DFT results

tetragonal Sr$_{2}$Cu$_{3}$O$_{4}$Cl$_{2}$ [I4/mmm]; r2SCAN meta-GGA (remark: doubtful); electronic density of states near the Fermi level (within about 0.4 eV) 0.171 states/eV per atom; largest single-site spin moment (m$_{max}$) 0.625 μB [experimental value: ordered moment = 0.4 μB (single crystal, for Cu, 10 K, neutron diffraction)]
monoclinic TaNbN$_{2}$ [Pm], +2% [100] uniaxial strain, lateral dimensions fixed; DFT (PBEsol); electronic density of states near the Fermi level (within about 0.4 eV) 0.136 states/eV per atom; strain-induced change in total energy 7.083 meV atom⁻¹; longitudinal stress in uniaxial tension (+) or compression (−) 10.26 GPa
trigonal VMo$_{2}$N$_{3}$ [P-3m1]; AM05+SOC; electronic density of states near the Fermi level (within about 0.4 eV) 0.465 states/eV per atom
tetragonal LiMg$_{6}$FeO$_{8}$ [P4/mmm]; DFT (PBE); electronic density of states near the Fermi level (within about 0.4 eV) 0.171 states/eV per atom; DOS spin polarization near E$_{F}$ -37.35 %; largest single-site spin moment (m$_{max}$) 3.095 μB
V3PdHg8 [P4/mmm]; DFT (PBE) (remark: doubtful: the average over energy may be far from the value at the Fermi level itself, and can even change the other way); electronic density of states near the Fermi level (within about 0.4 eV) 0.742 states/eV per atom
rhombohedral CaNi$_{4}$O$_{8}$ [R-3m], (0001)-plane biaxial strain: -3.6%, cell clamped out of plane; DFT (PBE) (remark: doubtful); electronic density of states near the Fermi level (within about 0.4 eV) 0.535 states/eV per atom; DOS spin polarization near E$_{F}$ 50.97 %
monoclinic SnSi$_{7}$C$_{5}$Ge$_{3}$ [Pm], -1.5% (010) biaxial strain; DFT (PBEsol); electronic density of states near the Fermi level (within about 0.4 eV) 0.203 states/eV per atom; strain-induced change in total energy 5.341 meV atom⁻¹; direction-averaged in-plane stress σ$_{ip}$ (positive for tension) -3.670 GPa
Mo₃ReS₆Se₂ [P3m1]; PW91; electronic density of states near the Fermi level (within about 0.4 eV) 0.242 states/eV per atom
Li2CSe3 [P63/mcm]; DFT (PBEsol); electronic density of states near the Fermi level (within about 0.4 eV) 0.193 states/eV per atom
cubic PdSe$_{2}$ [Pa-3]; SCAN; electronic density of states near the Fermi level (within about 0.4 eV) 0.556 states/eV per atom
trigonal Hf$_{4}$ZrNbN$_{6}$ [P3m1], +3% (0001) biaxial strain; DFT (PBE); electronic density of states near the Fermi level (within about 0.4 eV) 0.334 states/eV per atom; strain-induced change in total energy 25.91 meV atom⁻¹; direction-averaged in-plane stress σ$_{ip}$ (positive for tension) 11.84 GPa
ZrNb5N6 [Cmmm]; WC; electronic density of states near the Fermi level (within about 0.4 eV) 0.452 states/eV per atom
trigonal NbSiC$_{2}$ [P3m1]; DFT (PBE); electronic density of states near the Fermi level (within about 0.4 eV) 0.313 states/eV per atom
trigonal MgCu$_{5}$S$_{3}$Se$_{3}$ [P3m1]; r2SCAN meta-GGA; electronic density of states near the Fermi level (within about 0.4 eV) 0.688 states/eV per atom
GeFe2O4 [Fd-3m]; DFT (PBEsol); electronic density of states near the Fermi level (within about 0.4 eV) 0.459 states/eV per atom; DOS spin polarization near E$_{F}$ -98.92 %; largest single-site spin moment (m$_{max}$) 3.560 μB [experimental value: ordered moment = 4.05 μB (for Fe, 1.8 K, neutron powder diffraction)]
Ru2CoNi2Si10 [R3m], at 12 GPa; r2SCAN meta-GGA; electronic density of states near the Fermi level (within about 0.4 eV) 0.284 states/eV per atom
HfWN2 [P-6], +2.4% biaxial strain in the (0001) plane; r2SCAN meta-GGA; electronic density of states near the Fermi level (within about 0.4 eV) 0.162 states/eV per atom
orthorhombic TaSi$_{5}$Ge$_{6}$ [Pmm2]; DFT (PBE) (remark: doubtful); electronic density of states near the Fermi level (within about 0.4 eV) 0.296 states/eV per atom
orthorhombic YVAl$_{6}$ [Fmm2]; DFT (PBEsol); electronic density of states near the Fermi level (within about 0.4 eV) 0.475 states/eV per atom
tetragonal HfZrNb$_{2}$O$_{8}$ [P-4m2], +1.5% (001) biaxial strain; r2SCAN meta-GGA (remark: doubtful); electronic density of states near the Fermi level (within about 0.4 eV) 0.498 states/eV per atom
As4SeO [Pc]; PBEsol+D3(BJ); electronic density of states near the Fermi level (within about 0.4 eV) 0.338 states/eV per atom
HfZr5Ti4Si6 [Amm2], +3% biaxial strain in the (001) plane, other dimensions held; revPBE; electronic density of states near the Fermi level (within about 0.4 eV) 0.656 states/eV per atom
orthorhombic NbW$_{3}$Se$_{8}$ [Pmm2]; DFT-LDA; electronic density of states near the Fermi level (within about 0.4 eV) 0.254 states/eV per atom
monoclinic Nb$_{2}$WTiO$_{8}$ [Pm], (001)-plane biaxial strain: +1.6%, cell clamped out of plane; DFT (PBE); electronic density of states near the Fermi level (within about 0.4 eV) 0.528 states/eV per atom; direction-averaged in-plane stress σ$_{ip}$ (positive for tension) 7.454 GPa
ScMn2AlC [P4/mmm], no spin; DFT-LDA; electronic density of states near the Fermi level (within about 0.4 eV) 1.005 states/eV per atom
monoclinic HfMn$_{3}$Fe$_{3}$SiGe$_{5}$ [P2], +0.8% (100) biaxial strain; r2SCAN meta-GGA; electronic density of states near the Fermi level (within about 0.4 eV) 0.489 states/eV per atom; DOS spin polarization near E$_{F}$ 5.11 %; largest single-site spin moment (m$_{max}$) 2.761 μB
monoclinic La$_{2}$V$_{2}$O$_{9}$ [C2/m]; DFT (PBE); electronic density of states near the Fermi level (within about 0.4 eV) 0.122 states/eV per atom
orthorhombic TiMoS$_{5}$ [Pmn2$_{1}$], external pressure of 3 GPa; DFT (PBE); electronic density of states near the Fermi level (within about 0.4 eV) 0.582 states/eV per atom
InCuS [Pma2]; DFT-LDA; electronic density of states near the Fermi level (within about 0.4 eV) 0.199 states/eV per atom
Zr5SiSn3 [P63/mcm], on the lattice of Zr5CuSn3; DFT (PBEsol); electronic density of states near the Fermi level (within about 0.4 eV) 0.586 states/eV per atom
trigonal Hf$_{2}$Ti$_{2}$AlN$_{3}$ [P-3m1], -0.75% (0001) biaxial strain; PW91; electronic density of states near the Fermi level (within about 0.4 eV) 0.293 states/eV per atom
orthorhombic NbW$_{2}$MoSe$_{8}$ [Pmm2]; DFT (PBEsol) (remark: doubtful); electronic density of states near the Fermi level (within about 0.4 eV) 0.263 states/eV per atom